{"formula": "monoclinic Au7Al3", "sg": "C2/m", "xc": "r2SCAN meta-GGA", "density [g/cm³]": 14.05, "mean distance to the nearest neighbour [Å]": 2.558, "lattice constant a [Å]": 14.27, "lattice constant b [Å]": 4.207, "lattice constant c [Å]": 5.758, "β of the conventional cell [°]": 93.14}
{"formula": "trigonal AuAgZn2In2", "sg": "P3m1", "xc": "r2SCAN meta-GGA", "density [g/cm³]": 9.115, "mean distance to the nearest neighbour [Å]": 2.724, "lattice constant a [Å]": 4.411, "lattice constant c [Å]": 7.194, "mean distance from the Zn site to its first shell of neighbours [Å]": 3.094}
{"formula": "cubic NaBiTa2O6", "sg": "Fm-3m", "xc": "HSEsol", "calculated band gap [eV]": 0.00}
{"formula": "orthorhombic MnCr2Co5", "sg": "Cmmm", "xc": "DFT (PBEsol)", "lowest optical phonon at the zone centre (negative if imaginary) [cm⁻¹]": 137.6}
{"formula": "tetragonal Zr2Ir2Zn", "sg": "P4/mbm", "xc": "TM", "remark": "doubtful: it includes the strain energy of another functional's geometry", "formation energy [eV/atom]": -0.53}
{"formula": "tetragonal Ti4TaAl5", "sg": "P4/mmm", "case": "+1.6% equibiaxial strain in (001), other strain components zero", "xc": "r2SCAN meta-GGA", "calculated band gap [eV]": 0.00}
{"formula": "tetragonal LaAu2Cd2", "sg": "I4/mmm", "xc": "r2SCAN meta-GGA", "density [g/cm³]": 10.72, "mean distance to the nearest neighbour [Å]": 2.895, "lattice constant a [Å]": 4.222, "lattice constant c [Å]": 13.17, "mean distance from the Cd site to its 8 nearest neighbours [Å]": 2.920}
{"formula": "monoclinic ScKS2O8", "sg": "C2/m", "xc": "r2SCAN meta-GGA", "formation energy [eV/atom]": -2.26}
{"formula": "trigonal CdMg5Te6", "sg": "P3m1", "xc": "HSE06 hybrid DFT", "calculated smallest direct gap [eV]": 2.585, "shear modulus (Hill average) [GPa]": 13.86, "Young's modulus (Hill average) [GPa]": 37.05, "elastic constant C11 [GPa]": 60.04, "elastic constant C12 [GPa]": 28.67, "elastic constant C13 [GPa]": 24.91}
{"formula": "orthorhombic ordered Sc3Al0.5Ga0.5O", "sg": "Fmmm", "xc": "vdW-DF-C09", "density of states within about 0.2 eV of the Fermi level [states/eV per atom]": 0.567}
{"formula": "orthorhombic YSeCl", "sg": "Pmmn", "xc": "rev-vdW-DF2", "shear modulus (Hill average) [GPa]": 14.34, "Young's modulus (Hill average) [GPa]": 36.72, "Poisson's ratio (Hill average)": 0.280}
{"formula": "orthorhombic ordered Cd0.25Hg0.75Te", "sg": "Pmn21", "xc": "HSE06 hybrid DFT", "calculated band gap [eV]": 0.32}
{"formula": "monoclinic SeTe", "sg": "C2/m", "case": "-1% equibiaxial strain in (001)", "xc": "HSE06+D3(BJ)", "density of states within about 0.2 eV of the Fermi level [states/eV per atom]": 0.209, "mean Fermi velocity [10⁵ m/s]": 9.481}
{"formula": "orthorhombic CrIrTe", "sg": "Cmcm", "xc": "r²SCAN+rVV10", "reflectance at 589 nm [%]": 55.31, "refractive index at 589 nm": 4.906, "extinction coefficient at 589 nm": 3.006, "refractive index at 193 nm": 1.543, "extinction coefficient at 193 nm": 1.896}
{"formula": "CsFe2Sb2", "sg": "I4/mmm", "xc": "r2SCAN meta-GGA", "remark": "doubtful", "elastic constant C11 [GPa]": 31.88, "elastic constant C12 [GPa]": 44.93, "elastic constant C13 [GPa]": 27.39, "elastic constant C33 [GPa]": 76.78, "elastic constant C44 [GPa]": 30.55}
{"formula": "tetragonal RuAu7", "sg": "I4/mmm", "xc": "BEEF-vdW", "magnetic moment [μB/atom]": 0.00}
{"formula": "In2NSb", "sg": "R3m", "case": "+4.5% shear strain between [0001] and [11-20]", "xc": "r2SCAN meta-GGA", "mean distance to the nearest neighbour [Å]": 2.348, "shortest distance from Sb to its first shell of neighbours [Å]": 2.747, "longest distance from Sb to its first shell of neighbours [Å]": 2.921}
{"formula": "Sc4Ni6SnGe3", "sg": "Pm", "case": "at 3 GPa", "xc": "r2SCAN meta-GGA", "density of states within about 0.4 eV of the Fermi level [states/eV per atom]": 0.619}
{"formula": "tetragonal MgZrHg", "sg": "P4/nmm", "xc": "rSCAN", "density of states within about 0.2 eV of the Fermi level [states/eV per atom]": 0.560}
{"formula": "orthorhombic Hf3NbCN3", "sg": "Amm2", "xc": "PET-OMat-S (machine-learned potential)", "remark": "without LO-TO splitting", "highest zone-center phonon [cm-1]": 634}
{"formula": "orthorhombic Co5PtAl6", "sg": "Cmmm", "xc": "DFT (PBEsol)", "magnetic moment [μB/atom]": 0.12}
{"formula": "triclinic C10H8N2S", "sg": "P-1", "case": "at 3 GPa", "xc": "rVV10", "volume [Å³/atom]": 8.8, "experiment": "C10H8N2S (P-1) at ambient pressure: volume 10.49 Å³/atom (120 K, diffraction)"}
{"formula": "trigonal ordered Mg0.5Zn0.5S0.75Se0.25", "sg": "P3m1", "xc": "DFT (PBEsol)", "lowest optical phonon at the zone centre (negative if imaginary) [cm⁻¹]": 36.63, "mean electronic relative permittivity": 5.310, "long-wavelength refractive index (mean over directions)": 2.304}
{"formula": "orthorhombic BaSr4Sc", "sg": "Amm2", "xc": "r2SCAN meta-GGA", "density of states within about 0.2 eV of the Fermi level [states/eV per atom]": 2.012}
{"formula": "tetragonal BaSrPt", "sg": "P4/nmm", "xc": "PET-MAD-S 1.6 (machine-learned potential)", "elastic constant C44 [GPa]": 3.40, "Poisson's ratio (Hill average)": 0.397, "longitudinal speed of sound in a polycrystal [km/s]": 2.457, "transverse speed of sound in a polycrystal [km/s]": 1.014, "elastic Debye temperature [K]": 105.8}
{"formula": "orthorhombic MgLaLuO4", "sg": "Aem2", "xc": "r2SCAN meta-GGA", "electron effective mass [m_e]": 1.24}
{"formula": "monoclinic ordered Ba0.5Ca0.5Mn2Sb2", "sg": "Pm", "case": "at the lattice parameters of BaCaMn4Bi4", "xc": "DFT (PBEsol)", "density of states within about 0.2 eV of the Fermi level [states/eV per atom]": 0.654, "spin polarisation near the Fermi level [%]": -13.85, "largest spin moment on one atom [μB]": 3.658}
{"formula": "B2 MgO", "case": "at 4 GPa", "xc": "rigid-ion Morse (force field)", "volume [Å³/atom]": 8.8, "experiment": "MgO (Fm-3m) at ambient pressure: volume 9.34 Å³/atom (diffraction)"}
{"formula": "trigonal Ag2CrS2F", "sg": "P-3m1", "case": "spin arrangement: tetrahedral", "xc": "HSE06 hybrid DFT", "magnetic moment [μB/atom]": 0.00}
{"formula": "tetragonal ordered AgAl0.5Ga0.5Se2", "sg": "I-4", "case": "-1.6% equibiaxial strain in (001)", "xc": "PET-MAD-S 1.6 (machine-learned potential)", "volume [Å³/atom]": 24.5}
{"formula": "monoclinic C6H6S6", "sg": "P21/c", "xc": "rVV10", "volume [Å³/atom]": 13.3, "experiment": "volume 14.51 Å³/atom (293 K, diffraction)"}
{"formula": "cubic SiTe2", "sg": "Pa-3", "case": "+0.8% strain applied along the [111] axis", "xc": "r2SCAN meta-GGA", "volume [Å³/atom]": 26.2}